Simulation summary

## Sn3Hg2PbS6 [P-31m]
HISS+SOC results
remark: doubtful: it relaxed to a cell whose proportions differ from the given one's by over 8%
calculated Eg: 0.00 eV

## Cd1 Ga1 In1 S2 Te2 [P1]
hybrid DFT (HSE06) results
calculated Eg: 1.90 eV

## Nb4B2SnSb [P-6m2], on the lattice of Nb4B2SnAs
WC results
calculated Eg: 0.00 eV

## indium monoselenide (InSe) [C2/m], uniaxial [001] strain of -4.5%
HSE06+D3 results
calculated Eg: 1.79 eV
measured: unstrained InSe (phase not stated): band gap = 1.2 eV

## Hf1 Ni1 Si2 [P4/nmm]
DFT (r2SCAN) results
calculated Eg: 0.00 eV

## Al3 As4 B3 Sb2 [P3m1], (0001)-plane biaxial strain: +0.75%
AM05 results
calculated Eg: 0.00 eV

## Ag2CdGeSe2Te2 [C2], -0.5% uniaxial strain along [010]
hybrid DFT (HSE06) results
calculated Eg: 0.72 eV

## Al7 Au1 La2 [P-4m2], using the Sr2AuAl7 cell parameters
OFR2 results
calculated Eg: 0.00 eV

## ordered Cd0.25Zn0.75S [R3m], under 3 GPa
DD-r²SCANH results
calculated Eg: 3.35 eV
measured: Cd0.25Zn0.75S (alloy, P63mc): band gap = 3.2 eV (film, optical absorption)

## CoGe2 [Cmce], -1.5% biaxial strain in the (001) plane
hybrid DFT (HSE06) results
calculated Eg: 0.00 eV
measured: unstrained CoGe2 (phase not stated): band gap = 0 eV (metallic, no gap)

## Cl1 F1 O6 Sc2 Se2 [Pm]
hybrid DFT (HSE06) results
calculated Eg: 5.61 eV

## O3 Re1 Zn1 [R-3], using the ZnMnO3 cell parameters
AM05 results
remark: doubtful: the gap is so narrow that the bands may be crossed or inverted
calculated Eg: 0.09 eV

## Pd4Ge [Cmmm]
hybrid DFT (HSE06) results
calculated Eg: 0.00 eV

## Cd1 F6 He2 Hf1 [Fm-3m], using the CdHe2TiF6 cell parameters
hybrid DFT (HSE06) results
calculated Eg: 8.92 eV

## Br4 C2 S2 [P2_1/c]
DFT (LDA) results
calculated Eg: 2.08 eV

## Nb4 Ta3 [I4/mmm], biaxially strained by +1.5% in the (110) plane, cell otherwise fixed
HSEsol results
calculated Eg: 0.00 eV

## Ca1 Cd1 O2 [Pnma]
hybrid DFT (HSE06) results
calculated Eg: 2.04 eV
measured: Cd0.5Ca0.5O (alloy, Fm-3m): optical gap = 2.83 eV

## H5NBr2 [Imm2], on the lattice of H5NCl2
rVV10 results
calculated Eg: 4.32 eV

## Ac1 Lu1 O3 [Cm]
DFT (r2SCAN) results
remark: doubtful: the cell's symmetry or starting geometry may have kept it from a lower structure
calculated Eg: 4.34 eV

## rutile WO2 [P42/mnm], +1% biaxial strain in the (100) plane
HSEsol+SOC results
calculated Eg: 0.00 eV

## Al1 Ca1 Pd2 [Pmmn]
hybrid DFT (HSE06) results
calculated Eg: 0.00 eV

## gallium(III) telluride (Ga2Te3) [I4_1md], (001)-plane biaxial strain: +0.75%
rev-vdW-DF2 results
calculated Eg: 1.03 eV
measured: unstrained Ga2Te3 (sphalerite, F-43m): band gap = 1.35 eV (298 K)

## SnSi2Ge3 [Cm], -1% biaxial strain in the (001) plane
hybrid DFT (HSE06) results
calculated Eg: 0.74 eV

## ordered Hf0.2Zr0.8Se2 [P-3m1], +3% strain along the [11-20] axis, no transverse cell relaxation
r²SCAN+rVV10 results
calculated Eg: 0.66 eV

## RbLuSe2 [R-3m], on the lattice of RbLaSe2
r²SCANh results
calculated Eg: 3.30 eV

## ScGaAlN3 [P-3m1]
DFT (r2SCAN) results
calculated Eg: 1.11 eV

## Hf2 S1 Se5 Sn1 [P3m1], uniaxial [11-20] strain of +2.4%
GLLB-SC results
calculated Eg: 0.88 eV

## Mo1 Rh1 [P4/mmm]
HSE12s results
calculated Eg: 0.00 eV
measured: Mo1 Rh1 (phase not stated): band gap = 0 eV (a metal, no gap)

## O8 Sn1 Ti3 [C222]
evGW0@PBEsol results
calculated Eg: 4.71 eV

## Cu2 Ge4 V1 Zr1 [P4mm], using the NbVCu2Ge4 cell parameters
HSE12 results
calculated Eg: 0.00 eV

## 2-manganese tetraphosphide, (010)-plane biaxial strain: -1%
DD-RSH-CAM results
remark: doubtful: the k-points may have missed a band edge, or a crossing of bands
calculated Eg: 1.91 eV
measured: unstrained MnP4 (monoclinic 8-layer (8L), C2/c): band gap = 0.28 eV (single crystal, thermal gap, twice the resistivity activation energy, resistivity vs temperature)

## Be2 O1 Te1 [Cmmm]
SOGGA11-X results
calculated Eg: 2.48 eV